We ran PET-MAD-S 1.6 (machine-learned potential) on post-aragonite CaCO3 [Pmmn] and found that its volume is 11 Å³ per atom. As measured, CaCO3 (R-3c) has a volume of 12.23 Å³/atom (298 K, diffraction).

We ran PBEsol on In2AlN3 [P-3m1] and found that its volume is 11 Å³ per atom.

When C4H10N4S2 [P-1] (at 4 GPa) is calculated with r²SCAN+D3(BJ)-ATM, the volume is 8 Å³ per atom.

When Nb3Al2Mo4 [P-3m1] (-4.5% uniaxial strain along [1-100]) is calculated with PET-MAD-S 1.6 (machine-learned potential), the volume is 16 Å³ per atom.

We ran HSE06 on TlSbF6 [R-3] and found that its volume is 18 Å³ per atom.

When RuPt4NiSi4 [Amm2] is calculated with r²SCAN+SOC, the volume is 14 Å³ per atom.

When C10H16N2O2 [P-1] (1 GPa) is calculated with rVV10 (remark: doubtful: the cell isn't fully relaxed), the volume is 8 Å³ per atom. As measured, C10H16N2O2 (P-1) at ambient pressure has a volume of 8.25 Å³/atom (150 K, diffraction).

When Au8In2SnPbSb4 [Cmmm] is calculated with MACE-MPA-0 (machine-learned potential), the volume is 24 Å³ per atom.

When D03 Cu3Sn is calculated with r2SCAN, the volume is 14 Å³ per atom. Experimentally, Cu3Sn (Cmcm) has a volume of 14.29 Å³/atom (293 K, diffraction).

When Cu2GeS3 [Cm] (Cm order) is calculated with PBEsol (remark: doubtful: it relaxed to a cell whose proportions differ from the given one's by over 8%), the volume is 18 Å³ per atom.

We ran r²SCAN+D3(BJ) on C4F6 [R-3m] (1.5 GPa) and found that its volume is 12 Å³ per atom.

We ran HSE06 on CsGeSbI6 [P-31c] and found that its volume is 51 Å³ per atom.

When B6As5Sb [Pm] ((100) in-plane biaxial strain of -3%) is calculated with PBEsol, the volume is 14 Å³ per atom.

We ran PET-OMat-S (machine-learned potential) on Pd5AuSn3 [P63/mcm] (2.5 GPa) and found that its volume is 17 Å³ per atom.

When Zn3HgSe4 [Fmm2] (ordered variant in Aem2) is calculated with HSE06, the volume is 25 Å³ per atom.

We ran GFN1-xTB (tight binding) on GaAl3P3As [Pm] and found that its volume is 22 Å³ per atom.

We ran PBEsol on Li6Cu2In [Immm] and found that its volume is 15 Å³ per atom.

When Y2GaInN4 [Cmmm] is calculated with PBEsol, the volume is 13 Å³ per atom.

When TiMo2Ni [R-3m] is calculated with r2SCAN, the volume is 15 Å³ per atom.

When Au4In3Sn3Sb2 [R3m] is calculated with PET-OMAD-S (machine-learned potential), the volume is 25 Å³ per atom.

When CdMnTe2 [R3m] is calculated with SevenNet-0+D3(BJ) (machine-learned potential) (remark: not the ground state), the volume is 32 Å³ per atom.

When Bi12TiO20 [I23] is calculated with PBEsol, the volume is 16 Å³ per atom. In the lab, it shows a volume of 16.09 Å³/atom (293 K, diffraction).

We ran r2SCAN on ZrTiVN3 [P-3m1] (P-3m1 order with 33% unlike pairs) and found that its volume is 10 Å³ per atom.

We ran HSE06 on FrLi3S2 [P-3m1] and found that its volume is 34 Å³ per atom.

When Zr2Co3Ni [R-3m] is calculated with SevenNet-l3i5 (machine-learned potential), the volume is 14 Å³ per atom.

When Ba2Pd3 [R-3m] is calculated with r2SCAN, the volume is 29 Å³ per atom.

We ran PBEsol on Al5N2As3 [R3m] and found that its volume is 17 Å³ per atom.

We ran r2SCAN on Ca2CdO3 [C2/m] and found that its volume is 14 Å³ per atom.

When H-phase Ti2AlN ((11-20) in-plane biaxial strain of -1.5%) is calculated with r2SCAN, the volume is 13 Å³ per atom.

We ran PBEsol on PbCd3Te4 [R3m] and found that its volume is 37 Å³ per atom.

When Bi2InSbTe6 [Pm] is calculated with LDA, the volume is 32 Å³ per atom.

When CoAsS [Pmn21] (starting from the P21 structure) is calculated with PET-OMat-S (machine-learned potential), the volume is 15 Å³ per atom. When CoAsS (Pca21) is measured, the volume is 14.49 Å³/atom (diffraction).